Simulation summary

Formula & Space group & Case & Functional & Remark & Result & measured \\
\hline
YCo2P2 & P-3m1 & Bi substituting for P, 1 in 12 & r²SCAN & - & cell parameter a 3.765 angstrom; lattice parameter c 6.413 angstrom; average bond length at the dopant site (4 nearest neighbors) 2.506 angstrom; volume change per atom 3.643 % & - \\
VPd5As & P4/mmm & Sb incorporated on the As sublattice (Sb_{As}), substituted fraction x = 1/4 & r²SCAN & - & cell parameter a 3.962 angstrom; lattice parameter c 7.042 angstrom; average bond length at the dopant site (8 nearest neighbors) 2.592 angstrom; volume change per atom 1.891 % & - \\
Cs2CuAuBr6 & I4/mmm & - & HSE & - & cell parameter a 7.830 angstrom; lattice parameter c 11.58 angstrom; mass density 4.702 g/cm³; average nearest-neighbor distance 2.704 angstrom; shortest nearest-neighbor distance 2.275 angstrom & - \\
RuCu3O6 & R-3 & Ir substituting for Ru (site 1 of 2), 1 in 4 & r²SCAN & doubtful & cell parameter a 8.745 angstrom; lattice parameter c 9.116 angstrom; average bond length at the dopant site (6 nearest neighbors) 1.950 angstrom; volume change per atom -0.003 % & - \\
Pd3AuBi6Sb2 & R-3 & - & r²SCAN & - & cell parameter a 9.448 angstrom; lattice parameter c 12.01 angstrom & - \\
Li2O & Pnma & Au incorporated on the Li sublattice (AuLi) (4-fold site), substituted fraction x = 1/32 & HSE & - & cell parameter a 5.110 angstrom; lattice parameter b 3.198 angstrom; lattice parameter c 6.001 angstrom; volume change per atom 8.315 % & - \\
Au3CuGa2 & Pmmn & - & r²SCAN & - & cell parameter a 3.415 angstrom; lattice parameter b 10.75 angstrom; lattice parameter c 5.344 angstrom; mass density 13.44 g/cm³; average nearest-neighbor distance 2.593 angstrom; shortest nearest-neighbor distance 2.563 angstrom & - \\
ZrNiCuAl & P-6m2 & - & r²SCAN & - & cell parameter a 4.144 angstrom; lattice parameter c 7.998 angstrom & - \\
cubic pyrochlore Ca2Ta2O7 & - & Cu incorporated on the Ta sublattice (CuTa), substituted fraction x = 1/8 & r²SCAN & - & cell parameter a 10.37 angstrom; average bond length at the dopant site (6 nearest neighbors) 1.926 angstrom; volume change per atom -1.862 % & - \\
MoMnGaC & P6_3mc & Si incorporated on the C sublattice (SiC), substituted fraction x = 1/8 & r²SCAN & - & cell parameter a 3.065 angstrom; lattice parameter c 12.54 angstrom; average bond length at the dopant site (6 nearest neighbors) 2.290 angstrom; volume change per atom 3.852 % & - \\
CdHg3Te4 & R3m & - & r²SCAN & - & cell parameter a 4.649 angstrom; lattice parameter c 45.46 angstrom; mass density 7.169 g/cm³; average nearest-neighbor distance 2.843 angstrom; shortest nearest-neighbor distance 2.840 angstrom & - \\
BaIrPtO6 & P312 & - & r²SCAN & - & cell parameter a 5.269 angstrom; lattice parameter c 5.740 angstrom & - \\
ilmenite-type ZnGeO3 & - & Hf incorporated on the Zn sublattice (HfZn), substituted fraction x = 1/8 & r²SCAN & - & cell parameter a 5.043 angstrom; lattice parameter c 14.02 angstrom; average bond length at the dopant site (3 nearest neighbors) 2.074 angstrom; volume change per atom 3.890 % & - \\
Bi2Sb2Te3 & R-3m & - & r²SCAN & - & cell parameter a 4.392 angstrom; lattice parameter c 43.26 angstrom & - \\
FeCo4 & P-6m2 & - & GGA-PBEsol & - & cell parameter a 2.447 angstrom; lattice parameter c 19.97 angstrom & - \\
orthorhombic CdP2 & - & Au incorporated on the Cd sublattice (AuCd), dopant: Au, 12.5% & r²SCAN & - & cell parameter a 9.869 angstrom; lattice parameter b 5.419 angstrom; lattice parameter c 5.160 angstrom; average bond length at the dopant site (4 nearest neighbors) 2.478 angstrom; volume change per atom -1.681 % & - \\
TaPt2S2Se4 & Cm & - & r²SCAN+D3(BJ) & - & cell parameter a 12.95 angstrom; lattice parameter b 3.582 angstrom; lattice parameter c 8.313 angstrom & - \\
Sr5Pd2In & Fmmm & - & r²SCAN & - & cell parameter a 11.84 angstrom; lattice parameter b 11.84 angstrom; lattice parameter c 15.43 angstrom & - \\
CaPd4Sn2 & I4/mcm & Cu incorporated on the Pd sublattice (CuPd), substituted fraction x = 1/16 & r²SCAN & - & cell parameter a 8.007 angstrom; lattice parameter c 8.513 angstrom; average bond length at the dopant site (11 nearest neighbors) 2.861 angstrom; volume change per atom -0.459 % & - \\
HfZr2TaS8 & C2/m & P incorporated on the S sublattice (PS) (site 3 of 4), substituted fraction x = 1/16 & r²SCAN+D3(BJ) & - & cell parameter a 23.89 angstrom; lattice parameter b 3.574 angstrom; lattice parameter c 6.213 angstrom; average bond length at the dopant site (3 nearest neighbors) 2.557 angstrom; volume change per atom -1.441 % & - \\
NbPd12Al3 & P4/mmm & Zn substituting for Pd (site 2 of 5), 4.17% Zn & r²SCAN & - & cell parameter a 3.925 angstrom; lattice parameter c 15.25 angstrom; average bond length at the dopant site (12 nearest neighbors) 2.699 angstrom; volume change per atom -0.422 % & - \\
K2Cu3Ge5O14 & P-1 & Pb incorporated on the Ge sublattice (PbGe) (site 3 of 3), substituted fraction x = 1/5 & r²SCAN & - & cell parameter a 6.338 angstrom; lattice parameter b 7.228 angstrom; lattice parameter c 7.948 angstrom; average bond length at the dopant site (4 nearest neighbors) 2.068 angstrom; volume change per atom 3.328 % & - \\
L12 Ni3Fe & Pm-3m & - & r²SCAN & - & cell parameter a 3.514 angstrom & a = 3.545 Å (295 K) \\
ZrNiZn3 & P21/m & - & r²SCAN & - & cell parameter a 5.960 angstrom; lattice parameter b 3.997 angstrom; lattice parameter c 6.433 angstrom; mass density 7.743 g/cm³; average nearest-neighbor distance 2.501 angstrom; conventional unit cell angle β 104.4 degrees & - \\
TiNi12Sb3 & P4/mmm & Au incorporated on the Ni sublattice (AuNi) (site 2 of 5), dopant: Au, 4.17% & r²SCAN & - & cell parameter a 3.733 angstrom; lattice parameter c 14.44 angstrom; average bond length at the dopant site (12 nearest neighbors) 2.677 angstrom; volume change per atom 2.457 % & - \\
GdMn2Si2 & I4/mmm & - & GGA-PBEsol & - & cell parameter a 3.858 angstrom; lattice parameter c 10.26 angstrom; mass density 7.030 g/cm³; average nearest-neighbor distance 2.470 angstrom; average distance between Gd and its 16 nearest neighbours 3.104 angstrom & a = 3.948, c = 10.468 Å (powder X-ray diffraction) \\
TiSbSe & Immm & - & r²SCAN & - & cell parameter a 3.636 angstrom; lattice parameter b 5.594 angstrom; lattice parameter c 12.50 angstrom; mass density 6.493 g/cm³; average nearest-neighbor distance 2.646 angstrom; average distance between Se and its 4 nearest neighbours 2.768 angstrom & - \\
Y3Rh2Zn3 & P-62m & - & r²SCAN & - & cell parameter a 6.962 angstrom; lattice parameter c 3.879 angstrom; mass density 6.820 g/cm³; average nearest-neighbor distance 2.788 angstrom; average distance between Zn and its 10 nearest neighbours 2.993 angstrom & - \\
orthorhombic Co1 K2 S2 & Ibam & rubidium-for-potassium substitution, 1 in 12 & HSE & not the ground state & cell parameter a 6.800 angstrom; lattice parameter b 12.68 angstrom; lattice parameter c 6.197 angstrom; average bond length at the dopant site (10 nearest neighbors) 3.476 angstrom; volume change per atom 0.852 % & - \\
L12 TaCo3 & - & Al incorporated on the Co sublattice (AlCo), substituted fraction x = 1/24 & r²SCAN & - & cell parameter a 3.614 angstrom; average bond length at the dopant site (12 nearest neighbors) 2.589 angstrom; volume change per atom 1.127 % & - \\
Cd6HgTe7 & R3m & - & r²SCAN & - & cell parameter a 4.640 angstrom; lattice parameter c 79.49 angstrom & - \\
BiTeO4 & P1 & I substituting for Te (3-fold site), 1 in 8 & r²SCAN & - & cell parameter a 5.623 angstrom; lattice parameter b 7.016 angstrom; lattice parameter c 10.05 angstrom; average bond length at the dopant site (3 nearest neighbors) 1.914 angstrom; volume change per atom 1.111 % & - \\